First-principles data

| crystal | symmetry | system | theory | theoretical smallest direct gap [eV] | observed |
|---|---|---|---|---|---|
| GaSe | C2/m | sheet, 3 layers | HSE06@PBE | 2.420 | bulk GaSe (hexagonal layered): smallest direct gap = 2.2 eV |
| PbFI | P4/nmm | nanosheet, thickness of 2 layers | HSE06@PBE | 2.816 | - |
| HgZn3S4 | Cm | (010) slab, film thickness 7.9 Å | HSE06@PBE | 2.925 | - |
| GeBiSbTe4 | Pm | - | rev-vdW-DF2 | 0.306 | GeBiSbTe4 (trigonal, R-3m): band gap = 0.2 eV |
| AgAlO2 | Pna21 | (010) surface, 10.3 Å film | PBE | 1.040 | - |
| anti-Ruddlesden-Popper Ca4P2O | - | (100) slab, film thickness 4.5 Å | PBEsol0 | 2.315 | - |
| SnSi3C4 | P3m1 | (11-20) surface, 8.0 Å film | HSE06@PBE | 1.095 | - |
| Hf2ZrS6 | C2/m | nanosheet, thickness of 2 layers | HSE06@PBE | 2.201 | - |
| GeSi3 | Pmn2_1 | - | optB86b-vdW | 0.410 | - |
| LaLuO3 | P3m1 | - | PBE | 4.464 | LaLuO3 (Pnma): optical gap = 5.6 eV (at an unstated temperature, on a single crystal) |
| GeSe2 | Fdd2 | (010) slab, film thickness 22.1 Å | HSE06 | 1.988 | bulk GeSe2 (P21/c): band gap = 2.5 eV (crystalline) |
| zinc-blende MgSe | - | (110) slab, film thickness 8.4 Å | HSE06@PBE | 3.737 | bulk MgSe (zincblende, F-43m): band gap = 4.0 eV |
| HfTiO4 | C2 | (100) surface, 7.3 Å film | HSE06 | 4.762 | - |
| Ag2InGaSe4 | I-4 | (100) surface, 12.0 Å film | HSE06@PBE | 1.462 | bulk AgGa0.5In0.5Se2 (alloy, I-42d): band gap = 1.4 eV (optical transmission edge) |
| SnGeF4 | P21 | sheet, 2 layers | HSEsol | 5.179 | - |
| reidite (ZrSiO4) | I41/a | (001) surface, 7.8 Å film | HSE06@PBE | 6.375 | - |